- BeZnS2(010) slab [No. 8], t_film = 5.4 Å: DFT-HSE06 surface energy σ 0.55 J m⁻²
- RhPt4Cu7 [No. 164], substitutional silver on the platinum site (AgPt) (site 1 of 2), dopant: Ag, 25%: DFT-r2SCAN near-Fermi-level density of states (DOS, window half-width ≈ 0.4 eV) 0.493 states/eV per atom
- Ni3In(311) slab [No. 221], t_film = 4.4 Å: DFT-HSE06 (remark: doubtful: it includes the strain energy of another functional's geometry) surface energy σ 1.30 J m⁻²
- Sr2Pd4Ge3Si [P-4m2], Cu substituting for Pd (site 3 of 3), 1 in 16: DFT-PBEsol ΔE_sub 0.92 eV
- SrCa3Zn2 [No. 99], neutral strontium vacancy defect (VSr), 24-atom simulation cell, with respect to the elemental phases: PBEsol+D3(BJ) (remark: doubtful: it includes the strain energy of another functional's geometry) formation enthalpy 1.96 eV
- BaBF5 [Pmn21]: DFT-HSE06 lattice parameter along the a axis 5.006 angstrom, cell length b 8.607 angstrom, lattice parameter c 4.529 angstrom
- Tl2ZrBr6 [No. 148], nanosheet, layer number N = 1: DFT (LDA) ionization energy 6.89 eV
- InGa6P3As4 [No. 160], neutral phosphorus on the gallium site (PGa) (site 4 of 6), periodic cell with 42 atoms: r2SCAN+D3(BJ) theoretical max. energy gap near E_F 0.248 eV, theoretical HOMO-LUMO gap 0.150 eV
- Ti5Pd [No. 123]: DFT-PBEsol near-Fermi-level density of states (DOS, window half-width ≈ 0.4 eV) 1.272 states/eV per atom
- InAl3Sb4(010) slab [No. 8], t_film = 8.9 Å: DFT-HSE06 surface energy σ 0.55 J m⁻²
- HfGe3Si2N8 [No. 12], substitutional arsenic on the nitrogen site (AsN) (next to 1 Ge, 1 Hf and 2 Si), 1/16 substitution: DFT-HSE06 theoretical max. energy gap near E_F 1.436 eV, theoretical HOMO-LUMO gap 1.436 eV
- TiSnSe2Te2 [No. 10], nanosheet, 2 ML: r2SCAN+rVV10 (remark: doubtful: the k-mesh, or the interpolation on it, may be too coarse) near-Fermi-level density of states (DOS, window half-width ≈ 0.2 eV) 0.273 states/eV per atom
- Mg3BN3 [P63/m], neutral Mg vacancy, 28-atom cell: DFT-HSE06 theoretical max. energy gap near E_F 3.192 eV, theoretical HOMO-LUMO gap 3.192 eV
- SnSi2 [No. 10]: DFT-r2SCAN lattice parameter along the a axis 7.133 angstrom, cell length b 4.118 angstrom, lattice parameter c 10.06 angstrom
- La3Mn2Sb3O14 [No. 166], substitutional bismuth on the antimony site (BiSb), 1/6 substitution: DFT-r2SCAN lattice parameter along the a axis 7.533 angstrom, lattice parameter c 17.95 angstrom, average of the 6 shortest interatomic distances from the doping site 2.376 angstrom, atomic volume change ΔΩ/Ω_0 -0.262 %
- Fe2PdNi2 [No. 127]: DFT-PBEsol volume per atom 11.9 Å^3/atom
- Mg3RhAg [No. 15], substitutional indium on the magnesium site (InMg) (next to 2 Ag, 9 Mg and 3 Rh), 1/18 substitution: SOGGA near-Fermi-level density of states (DOS, window half-width ≈ 0.4 eV) 0.394 states/eV per atom
- Sc2CuAl [P4/mmm], neutral Sc vacancy, 32-atom cell, from the pure elements: DFT-PBEsol (remark: doubtful) formation enthalpy 1.83 eV
- Sc2Sb [No. 129]: DFT-r2SCAN volume per atom 23.2 Å^3/atom; vs experimental value: volume = 23.09 Å³/atom (293 K, diffraction)
- CoNi3Cu2Al6 [Amm2], neutral Cu-on-Ni antisite (site 1 of 3), 24-atom cell: DFT-r2SCAN (remark: doubtful) net magnetic moment of the simulation cell (spin only) 1.603 μB, max. atomic spin moment m_s 0.931 μB
- CaMnNiP2(100) slab [No. 119], t_film = 3.8 Å: DFT (LDA) theoretical E_g 0.00 eV
- Ag2In2STeSe2 [No. 5]: DFT-HSE06 Debye temperature from elastic constants 183.9 K
- Au4ZnGe [Fddd], (100) surface, 9.4 Å film: DFT-r2SCAN (remark: doubtful) near-Fermi-level density of states (DOS, window half-width ≈ 0.2 eV) 0.275 states/eV per atom
- Mg3Hf2 [No. 166], substitutional tungsten on the hafnium site (WHf), 1/14 substitution: rVV10 near-Fermi-level density of states (DOS, window half-width ≈ 0.4 eV) 0.680 states/eV per atom
- Ba2AuInO4 [No. 123], substitutional cadmium on the indium site (CdIn), 1/4 substitution: PET-OMat-S (machine-learned potential) ΔE_sub 2.12 eV
- InAl2AsSb2(010) slab [No. 44], t_film = 6.5 Å: HISS ionization energy 5.72 eV
- BeCd2ZnS4(11-20) slab [No. 160], t_film = 3.8 Å: vdW-DF2 (remark: doubtful: it includes the strain energy of another functional's geometry) surface energy σ 0.24 J m⁻²
- Mn2CoS6 [No. 12]: r2SCAN+rVV10 density ρ 3.819 g cm⁻³, average nearest-neighbor distance 2.281 angstrom, lattice parameter along the a axis 14.63 angstrom, cell length b 3.317 angstrom, lattice parameter c 6.710 angstrom, β angle of the conventional unit cell 105.3 deg
- Y2C3N6 [No. 167], substitutional indium on the yttrium site (InY), 1/8 substitution: DFT-r2SCAN lattice parameter along the a axis 6.409 angstrom, lattice parameter c 29.64 angstrom, average of the 6 shortest interatomic distances from the doping site 2.267 angstrom, atomic volume change ΔΩ/Ω_0 -1.678 %
- ScAg2InO4(10-10) slab [No. 164], t_film = 11.2 Å: DFT (LDA) ionization energy 5.72 eV
- SrCaGe [No. 189]: DFT-PBEsol K_0 36 GPa
- Ca3Sb2S4Te2 [No. 166]: HSE06+D3(BJ) theoretical max. energy gap near E_F 1.392 eV, theoretical HOMO-LUMO gap 1.392 eV